First-principles data

Mo<sub>4</sub>Se<sub>3</sub>Te<sub>5</sub> (Pm, monoclinic), under biaxial strain of -2% in the (001) plane; PBE+D3(BJ); V/N 22.5 Å³ per atom
scandium mononitride (Fm-3m, cubic), same cell size and shape as TiN; AM05; DOS within ~0.2 eV of E<sub>F</sub> 0.047 states/eV per atom
SrBaRu2O6 (Fm-3m), at 2 GPa; PBE; V/N 12.7 Å³ per atom
defect chalcopyrite cadmium gallium selenide; PBEsol; V/N 25.3 Å³ per atom [measured: volume = 25.28 Å³/atom (diffraction)]
NbW2MoS5Te3 (Pm); r2SCAN+D3(BJ); cell parameter a 5.762 Å; b 3.278 Å; unit-cell edge length c 13.32 Å; ρ<sub>calc</sub> 7.257 g/cm^3; mean nearest-neighbour distance 2.495 Å; β angle of the conventional unit cell 90.16 °
Ga<sub>8</sub>N<sub>7</sub>As (F-43m, cubic); GFN1-xTB (tight binding); V/N 14.1 Å³ per atom
cubic STO (Pm-3m, cubic), -1.5% strain along [001], no Poisson relaxation; PET-OMat-S (machine-learned potential) (remark: without LO-TO splitting); ω<sub>max</sub>(Γ) 538 cm^-1 [measured: unstrained SrTiO3 (cubic perovskite, Pm-3m): highest zone-centre phonon = 544 cm⁻¹ (single crystal, 300 K, infrared ellipsometry)]
zirconium dioxide (P4<sub>2</sub>/nmc, tetragonal), under biaxial strain of -2.4% in the (001) plane; PBEsol; calculated minimum direct band gap 4.251 eV [measured: ZrO2 (tetragonal, P42/nmc): smallest direct gap = 5.87 eV (film, nanostructure, 5 nm layers in Al2O3 nanolaminate, Al2O3 absorption subtracted, optical transmission and reflection)]
CdNiO<sub>2</sub> (R-3m, rhombohedral), under biaxial strain of +1.2% in the (0001) plane; PBE; cell parameter a 3.210 Å; unit-cell edge length c 15.45 Å; ρ<sub>calc</sub> 7.342 g/cm^3; mean nearest-neighbour distance 2.207 Å; shortest Ni nearest-neighbour distance 2.153 Å; longest Ni–neighbour distance in the first coordination sphere 2.153 Å
AuAg2Sb (P-6m2); PBEsol+D3(BJ); V/N 18.3 Å³ per atom
Li<sub>2</sub>PNO<sub>2</sub> (Cmc2<sub>1</sub>, orthorhombic), under biaxial strain of +3% in the (010) plane; SevenNet-0 (machine-learned potential); E(ε) − E(0) 9.469 meV/atom; mean in-plane normal stress in the tension-positive convention 4.937 GPa
Ga4AlP5 (I-4m2); r²SCAN; lowest optical phonon frequency at Γ (imaginary shown as negative) 81.32 cm^-1; orientationally averaged electronic relative permittivity ε<sub>r</sub>,∞ 8.922; orientationally averaged refractive index in the long-wavelength limit 2.987
SnGeO<sub>2</sub>, sheet, uniaxial strain of -1.2% parallel to the shortest primitive vector; HSEsol; calculated minimum direct band gap 4.155 eV
SnSi<sub>3</sub> (P-4m2, tetragonal), uniaxial strain ∥ [110]: +0.75%; revPBE; E(ε) − E(0) 0.382 meV/atom; uniaxial stress (+ tensile, − compressive) 0.678 GPa
SiSn (Pm-3m, cubic); LDA; DOS within ~0.2 eV of E<sub>F</sub> 0.562 states/eV per atom; mean Fermi speed 13.43 10⁵ m/s
CaMg3H8 (Immm), at 6 GPa; GLLB-SC; CBM effective mass 0.62 m_e
NaAgClBr (R3m); r²SCAN; V/N 23.5 Å³ per atom
Pb<sub>3</sub>TiO<sub>5</sub> (I4/mcm, tetragonal); PBEsol; hole effective mass m<sub>h</sub>* harmonically averaged over directions 0.524 m_e
Ru3Sb (Pmmn); PBEsol; DOS within ~0.2 eV of E<sub>F</sub> 0.979 states/eV per atom; G<sub>Hill</sub> 77.16 GPa; polycrystalline Young's modulus (Hill) 210.6 GPa; Poisson's ratio ν<sub>H</sub> in the Hill approximation 0.365; longitudinal wave speed c<sub>L</sub> in a polycrystal 5.516 km/s; v<sub>t</sub> (polycrystal) 2.545 km/s
Cu<sub>2</sub>FeSn (Amm2, orthorhombic), under an applied pressure of 6 GPa; PBE; V/N 13.7 Å³ per atom
InGaSeTe (Ima2), +1.5% biaxial strain in the (001) plane, other dimensions held; MACE-MPA-0 (machine-learned potential); E(ε) − E(0) 2.518 meV/atom; mean in-plane normal stress in the tension-positive convention 0.870 GPa
In<sub>5</sub>P<sub>2</sub>AsSb<sub>2</sub> (Cm, monoclinic); r²SCAN; formation energy per atom -0.29 eV atom⁻¹
chalcopyrite copper aluminum telluride, +2.4% strain along [110], no Poisson relaxation; revTPSS; calculated minimum direct band gap 1.116 eV [measured: unstrained CuAlTe2 (I-42d): band gap = 2.06 eV]
RhSn (P6<sub>3</sub>/mmc, hexagonal); r²SCAN (remark: without LO-TO splitting); ω<sub>max</sub>(Γ) 206 cm^-1
Au<sub>2</sub>WS<sub>4</sub> (P-42m, tetragonal), uniaxial strain ∥ [110]: -1.5%; PET-OMat-S+D3(BJ) (machine-learned potential); E(ε) − E(0) 0.688 meV/atom; uniaxial stress (+ tensile, − compressive) -0.547 GPa
NaLiGa<sub>2</sub>Se<sub>4</sub> (C222<sub>1</sub>, orthorhombic), uniaxial strain ∥ [010]: +1%; PBE; hole effective mass m<sub>h</sub>* harmonically averaged over directions 1.126 m_e
Li5Cl4Br (I4/mmm); LDA (VWN); hole effective mass m<sub>h</sub>* harmonically averaged over directions 0.941 m_e
In<sub>2</sub>SeS (R3m, rhombohedral); LDA (VWN); calculated E<sub>gap</sub> 0.38 eV
MnFe<sub>5</sub>Se<sub>6</sub> (P-3m1, trigonal); HSEsol; magnetization M 0.42 Bohr magnetons per atom
KBr (Pm-3m); GW (G₀W₀@PBE); calculated minimum direct band gap 6.820 eV [measured: KBr (rock-salt, Fm-3m): band gap = 7.5 eV (approximate)]
Cd<sub>3</sub>ZnTe<sub>2</sub>Se<sub>2</sub> (Amm2, orthorhombic); vdW-DF-cx; V/N 29.5 Å³ per atom
NbSi4C5 (Imm2); PBEsol; V/N 11.0 Å³ per atom